[PBE0] SnCa₂I₆ (R3̄m): calculated band-gap energy = 3.37 eV
[hybrid DFT (HSE06)] RhLiSi₂O₆ (R3): calculated band-gap energy = 4.57 eV
[DFT-PBEsol] ZnAg₂SiO₄ (Pc), (001) plane strained biaxially by +1.6%: calculated band-gap energy = 0.56 eV
[r²SCANh] Sn₃Hf₂S₆Se₄ (P3m1), at 2 gigapascals: calculated band-gap energy = 1.45 eV
[DFT-PBEsol] HfSi₅N₈ (I4̄), under biaxial strain of +3% in the (001) plane, other dimensions fixed: calculated band-gap energy = 2.88 eV
[r²SCAN+SOC] Y3Sc3C2 (C2/m), C2/m order with 50% unlike pairs: calculated band-gap energy = 0.00 eV
[WC] TiAgAl3 (P3m1): calculated band-gap energy = 0.00 eV
[HSE12s] Ti₄O₅ (I4/m), uniaxial [001] strain of +1%: calculated band-gap energy = 0.00 eV
[DFT-PBEsol] Pd₂RuSi₄ (R3̄m): calculated band-gap energy = 0.00 eV
[HSE06+D3] CFN (I4mm), at 2 gigapascals: calculated band-gap energy = 7.62 eV
[DD-r²SCANH] cubic perovskite MnKCl₃, at 2 gigapascals: calculated band-gap energy = 6.94 eV
[DFT (r2SCAN)] InPd₅Zr₄ (P4/mmm): calculated band-gap energy = 0.00 eV
[evGW0@r²SCAN] AlGaBSb₃ (Cm): calculated band-gap energy = 0.70 eV
[GW (G₀W₀@r²SCAN)] C₅H₅ClIN (P2₁/m): calculated band-gap energy = 4.65 eV
[HSE06+D3(BJ)] ordered WS₁.₅Se₀.₅ (R3m), R3m configuration, 20% heteroatomic pairs: calculated band-gap energy = 0.77 eV
[hybrid DFT (HSE06)] SnGe₂SiSe₈ (P4̄), under biaxial strain of +1% in the (100) plane, other dimensions fixed: calculated band-gap energy = 2.73 eV
[DFT (r2SCAN)] AlHg₂CuTe₄ (Pmn2₁), uniaxial [100] strain of -1%: calculated band-gap energy = 0.45 eV
[hybrid DFT (HSE06)] Zn₂Ag₄Si₂SeSTe₆ (P1), in the Ag₄Cd₂Si₂SeSTe₆ lattice: calculated band-gap energy = 0.72 eV
[optB88-vdW] Ga₂MgSe₄ (R3m): calculated band-gap energy = 0.00 eV; vs measured: Ga2MgSe4 (defect chalcopyrite-like, tetragonal, I-4): band gap 2.96 eV (powder, 300 K, UV-Vis-NIR diffuse reflectance)
[WC] β-MoSi₂, uniaxial [112̄0] strain of -1.5% (remark: doubtful: the gap is so narrow that the bands may be crossed or inverted): calculated band-gap energy = 0.04 eV
[hybrid DFT (HSE06)] Ti5WZn2 (I4/mmm): calculated band-gap energy = 0.00 eV
[DFT (r2SCAN)] GaAlBe₂Si₂As₆ (P1): calculated band-gap energy = 1.29 eV
[DFT (LDA)] ZrHf₃CN₂ (R3m): calculated band-gap energy = 0.00 eV
[HSEsol] MgMn₈Ta₃ (P3m1), in the Ta₃Mn₈Zn lattice: calculated band-gap energy = 0.00 eV
[hybrid DFT (HSE06)] In2AlGaS4 (C2), C2 order with 100% unlike pairs: calculated band-gap energy = 1.15 eV
[hybrid DFT (HSE06)] PbCO₃ (Pmmn), at 4 gigapascals: calculated band-gap energy = 4.94 eV; vs measured: PbCO3 (Pnma) at ambient pressure: band gap 4.4 eV
[HSEsol] B8 MgTe: calculated band-gap energy = 1.45 eV; vs measured: MgTe (F-43m): band gap 3.6 eV
[hybrid DFT (HSE06)] La2ZnPtO6 (C2/m): calculated band-gap energy = 3.41 eV
[B1WC] Ga₂AlAg₃S₆ (P31c), uniaxial [112̄0] strain of +0.8%: calculated band-gap energy = 2.10 eV
[hybrid DFT (HSE06)] BaSrIrZn6 (P3m1): calculated band-gap energy = 0.00 eV
[MN12-SX] Te₄As₃PO₂ (Cm): calculated band-gap energy = 0.87 eV
[GAM] InPd₂Zn (Fm3̄m): calculated band-gap energy = 0.00 eV